| formula | symmetry | system | experiment | method | remark | calculated electronic band gap [eV] |
|---|---|---|---|---|---|---|
| Ag$_{2}$IBr | P4/nmm, tetragonal | - | - | HSE06@PBE | - | 1.82 |
| Al$_{2}$InN$_{3}$ | Immm, orthorhombic | on the lattice of GaAl2N3 | - | HSE06@PBE | - | 4.44 |
| epsilon-InSe | - | - | band gap = 1.31 eV (4 K, near-band-edge photoluminescence peak) | PBE0@PBE | - | 1.56 |
| SnZrS$_{4}$ | - | atomically thin sheet | - | DFT (PBEsol) | - | 0.22 |
| GeSiCSn | Pmn2$_{1}$, orthorhombic | - | - | r2SCAN+rVV10 | - | 0.33 |
| alpha-LiAlO2 | R-3m | at 12 GPa | - | DFT (PBE) | - | 6.91 |
| SnBa | Cmcm, orthorhombic | - | - | TPSS | - | 0.00 |
| NbTaN$_{2}$ | Imm2, orthorhombic | -3% biaxial strain in the (100) plane | - | DFT (PBEsol) | - | 0.00 |
| VHf$_{3}$N$_{4}$ | Imm2, orthorhombic | - | - | DFT (PBE) | - | 0.00 |
| HfTaSe4 | P2/m | +1.2% biaxial strain in the (100) plane | - | LAK | - | 0.00 |
| GeSi$_{5}$N$_{8}$ | R-3m, rhombohedral | -0.75% biaxial strain in the (0001) plane | - | HSE06@PBE | - | 3.84 |
| GaInSe$_{2}$ | I222, orthorhombic | +0.75% biaxial strain in the (001) plane | - | DFT (PBEsol) | - | 0.00 |
| Bi$_{2}$Pb$_{2}$Se$_{5}$ | P-3m1, trigonal | -2% biaxial strain in the (0001) plane | - | HSE06@PBE | - | 0.83 |
| HfGeO$_{4}$ | Cmmm, orthorhombic | - | - | PBE0@PBE | - | 4.30 |
| rutile SnO$_{2}$ | P4$_{2}$/mnm, tetragonal | +2% uniaxial strain along [100], other dimensions held | unstrained SnO2 (P42/mnm): band gap = 3.6 eV (300 K, optical) | HSE06@PBE | - | 2.52 |
| Y$_{2}$MgTe$_{4}$ | P-6m2, hexagonal | - | - | GW (G0W0@PBEsol) | - | 2.03 |
| CsCl-type ZrOs | - | - | band gap = 0 eV (a metal, no gap) | DFT (PBEsol) | - | 0.00 |
| AlInMgO$_{4}$ | Imma, orthorhombic | -1% uniaxial strain along [001] | - | HSE06@PBE | - | 4.27 |
| CdI2-type HfSe$_{2}$ | - | -1.5% uniaxial strain along [11-20], other dimensions held | unstrained HfSe2 (CdI2 type, P-3m1): band gap = 1.13 eV (indirect, optical absorption) | PBEsol0 | - | 1.46 |
| Co$_{2}$BaAsPO$_{8}$ | R3, rhombohedral | - | - | DFT (r2SCAN) | doubtful: the run may have ended in a false, metastable or unconverged electronic or spin state | 0.00 |
| ilmenite CdSnO3 | R-3 | - | band gap = 3.07 eV (ilmenite) | GLLB-SC | - | 2.95 |
| PtK$_{2}$C$_{2}$ | P-3m1, trigonal | +3% biaxial strain in the (11-20) plane | - | DFT (PBEsol) | - | 1.03 |
| SnHgMgGeO$_{6}$ | R3, rhombohedral | - | - | TPSS | - | 1.38 |
| cubic perovskite AlYO$_{3}$ | - | at 5 GPa | - | WC | - | 2.84 |
| rock-salt PbTe | Fm-3m, cubic | - | band gap = 0.3 eV (approximate) | revTPSS | - | 0.82 |
| MgH$_{4}$ZnO$_{4}$ | P2/m, monoclinic | +1.2% biaxial strain in the (100) plane | - | PBE+D3(BJ) | - | 3.04 |
| wurtzite GaAs | P63mc | -1.5% biaxial strain in the (0001) plane | unstrained GaAs (phase not stated): band gap = 1.4 eV (n+ layer, rounded value) | hybrid DFT (HSE06) | - | 1.36 |
| GaTlSSe | P-6m2, hexagonal | +1% uniaxial strain along [11-20] | - | DFT (r2SCAN) | - | 0.16 |
| Zn$_{2}$Pb$_{2}$S$_{3}$Se | P3m1, trigonal | - | - | DFT (PBEsol) | - | 0.63 |
| Zn$_{2}$Na$_{2}$O$_{3}$ | P4$_{3}$2$_{1}$2, tetragonal | +1% biaxial strain in the (100) plane | - | HSE06@PBE | - | 2.96 |
| CuW | P4/mmm, tetragonal | -3% biaxial strain in the (001) plane | - | DFT (PBE) | - | 0.00 |
| Zn$_{2}$NiPd | P4/mmm, tetragonal | +0.8% uniaxial strain along [110] | - | DFT (PBEsol) | - | 0.00 |